Relaxed structures from a DFT study of rutile GeO2 (P42/mnm) with Si on 4.17% of the Ge sites (1.5×10²¹ cm⁻³); periodic array of neutral dopants, at the undoped r2SCAN lattice

They can include metastable forms, forms that only their symmetry keeps from distorting, and reference structures, such as a clean host or a free molecule. Many lattices were held, and may come from another functional.

A doped cell (23 Ge, 48 O and 1 Si atoms), relaxed in r2SCAN on the undoped crystal's lattice:
72
Lattice="0 8.8233 0 -8.8233 0 0 4.4117 4.4117 8.6103" pbc="T T T"
O -7.522 1.3 0
O -3.076 1.354 0.001
O -5.779 3.043 0.001
O -1.357 3.072 0.001
Ge -4.413 4.409 0.001
Ge -0.001 4.41 0.001
O -7.468 5.747 0.001
O -3.047 5.775 0.001
O -5.75 7.465 0.001
O -1.305 7.517 0.001
Ge -4.413 8.821 0.001
Si 0 8.822 0.001
O -5.276 0.849 1.434
O -0.832 0.829 1.356
Ge -6.637 2.185 1.427
Ge -2.196 2.192 1.427
O -7.973 3.546 1.434
O -3.556 3.552 1.436
O -5.271 5.266 1.436
O -0.853 5.272 1.434
Ge -6.63 6.627 1.427
Ge -2.189 6.633 1.427
O -7.993 7.99 1.356
O -3.55 7.969 1.434
Ge -0.001 8.821 2.839
O -1.343 3.049 2.864
O -5.768 3.054 2.868
Ge -4.413 4.409 2.875
Ge -0.001 4.409 2.868
O -3.057 5.765 2.868
O 1.34 5.77 2.864
O -5.773 7.479 2.864
O -1.343 7.479 2.867
Ge -4.413 8.821 2.868
O -3.052 10.162 2.864
O 1.34 10.163 2.867
O -3.556 3.552 4.316
O 0.855 3.553 4.306
O -5.27 5.266 4.317
O -0.857 5.265 4.306
Ge -2.207 6.615 4.306
Ge 2.205 6.615 4.306
O -3.557 7.965 4.306
O 0.855 7.964 4.295
O -5.269 9.677 4.306
O -0.858 9.677 4.295
Ge -2.207 11.027 4.306
Ge 2.205 11.027 4.306
O -5.755 3.067 5.745
O -1.362 3.068 5.748
Ge -0.001 4.409 5.743
O -3.071 5.751 5.745
O 1.359 5.751 5.748
O -5.754 7.461 5.748
O -1.357 7.465 5.744
Ge -4.413 8.821 5.744
Ge -0.001 8.821 5.737
O -3.071 10.182 5.748
O 1.354 10.176 5.744
Ge -4.413 4.409 5.772
O -0.864 5.261 7.178
Ge -2.225 6.597 7.184
Ge 2.216 6.604 7.185
O -3.561 7.958 7.178
O 0.856 7.964 7.175
O -0.859 9.678 7.175
O 3.559 9.684 7.178
Ge -2.218 11.038 7.185
Ge 2.223 11.045 7.184
O 0.862 12.381 7.178
O 3.579 5.24 7.256
O -3.582 12.401 7.255
